First-principles data

compound, space group, case, method, remark, E_vac − EF [eV], measured
IrCoSi2, P21, "(100) slab, 9.2 Å thick", DFT (r2SCAN), -, 4.85, -
CoTe, P63/mmc, "(11-20) surface, 3.9 Å film", DFT (PBEsol), -, 4.30, -
WMo2C3, Cm, "(010) slab, 7.2 Å thick", DFT (r2SCAN), -, 4.40, -
pilsenite (Bi4Te3), -, "(11-20) slab, 6.7 Å thick", HSEsol, "doubtful: the step to a band edge, which was taken from another method's bands, may not hold here", 4.56, -
TiNbP2, Imm2, "(100) slab, 8.3 Å thick", DFT (PBEsol), -, 4.60, -
NaAlSi, -, "(100) film, about 8 Å thick, with Zn for the outermost Al", DFT (LDA), -, 4.03, -
WN, P63mc, "(10-10) slab, 5.0 Å thick", DFT (LDA), -, 5.22, WN (phase not stated): work function = 5 eV
CrSi, P213, "(001) surface, 11.4 Å film", DFT (PBEsol), doubtful, 4.45, CrSi (P213): work function = 3.47 eV (298 K)
hcp Fe, -, "(10-11) slab, 7.5 Å thick", DFT (PBE), doubtful, 5.06, "Fe (bcc, Im-3m): work function = 4.6 eV"
ZrV2CN2, P3m1, "(11-20) slab, 4.5 Å thick", PW91, -, 3.36, -
TiAl2N3, Pmmn, "(010) slab, 8.2 Å thick", PBE+rVV10L, -, 3.03, -
WGe, P213, "(001) surface, 7.5 Å film", DFT (r2SCAN), -, 4.31, -
HfPtS2Te2, Pm, "sheet, 1 layer", rev-vdW-DF2, doubtful, 5.43, -
Au, -, "(111) slab, 9.4 Å thick", PBEsol+D3(BJ), -, 5.29, "work function = 5.49 eV (fcc, (111) face, 78 K, STS dz/dV)"
OsSb2, Pnnm, "(100) surface, 14.9 Å film", DFT (PBEsol), -, 4.57, -
MoRuN2, Pnnm, "(100) slab, 9.9 Å thick", DFT (LDA), -, 5.16, -
BVS4, I-4, "(100) surface, 12.6 Å film", DFT (PBEsol), -, 5.27, -
Pt2AuAg, C2/m, "(010) surface, 4.2 Å film", DFT (PBEsol), -, 5.04, -
TaNbC2, P4/mmm, "(110) slab, 8.9 Å thick", DFT (PBEsol), -, 3.60, -
ZrTa2C3, Immm, "(001) surface, 9.6 Å film", vdW-DF-cx, -, 4.21, -
Y2AlSi2, Immm, "(100) slab, 6.1 Å thick", DFT (PBE), -, 3.63, -
Ni2B, I4/mcm, "(100) slab, 7.4 Å thick", DFT (r2SCAN), -, 4.38, -
PdPTe, Cm, "(010) surface, 7.3 Å film", DFT (PBEsol), -, 4.64, -
VWN2, Imm2, "(100) surface, 9.8 Å film", DFT (r2SCAN), -, 4.56, -